Simulation summary

According to r2SCAN, Ti2CS2 in P-3m1 has a rigidity modulus of 27 GPa and an E of 69 GPa.
According to r²SCAN+rVV10, AgCu3In4Te8 in P1 has a rigidity modulus of 19 GPa and an E of 51 GPa.
At the r2SCAN level, TaW2C in P4/nmm shows a rigidity modulus of 162 GPa and an E of 415 GPa.
At the r²SCAN+rVV10 level, Zn6In5GaAs6Te6 in Pmm2 shows a rigidity modulus of 28 GPa and an E of 71 GPa.
At the r2SCAN level, Ni21In2P6 in Fm-3m shows a rigidity modulus of 61 GPa and an E of 166 GPa.
At the r2SCAN level, ordered Sc2Mg0.5Zn0.5Cu2 in P4/m shows a rigidity modulus of 45 GPa and an E of 114 GPa.
At the r2SCAN level, Al3S4Cl in C2 shows a rigidity modulus of 21 GPa and an E of 51 GPa.
According to r²SCAN+rVV10, LiAl5Te8 in C2 has a rigidity modulus of 19 GPa and an E of 47 GPa.
At the r2SCAN level, Ba7Sr6Cd(O2)14 in P-1 shows a rigidity modulus of 37 GPa and an E of 95 GPa.
At the r2SCAN level, KSiON in Cmce shows a rigidity modulus of 28 GPa and an E of 70 GPa.
At the r2SCAN level, Hf18Ti19Si17 in R3m shows a rigidity modulus of 88 GPa and an E of 220 GPa.
At the r2SCAN level, Zr9Ta3Pd32Al14 in P4mm shows a rigidity modulus of 67 GPa and an E of 178 GPa.
Experimentally, Sn0.25Ge0.75Te (alloy, R3m) has a shear modulus of 16.5 GPa (resonant ultrasound spectroscopy at room temperature) and a Young's modulus of 42.9 GPa (resonant ultrasound spectroscopy at room temperature). At the r²SCAN+rVV10 level, ordered Sn0.25Ge0.75Te in R3m shows a rigidity modulus of 24 GPa and an E of 59 GPa.
At the r2SCAN level, Ag2Te3O8 in P212121 shows a rigidity modulus of 31 GPa and an E of 71 GPa.
At the r2SCAN level, NiHfS2 in P3m1 shows a rigidity modulus of 59 GPa and an E of 153 GPa.
According to r2SCAN, barium monogermanide (BaGe) in Cmcm has a rigidity modulus of 20 GPa and an E of 50 GPa.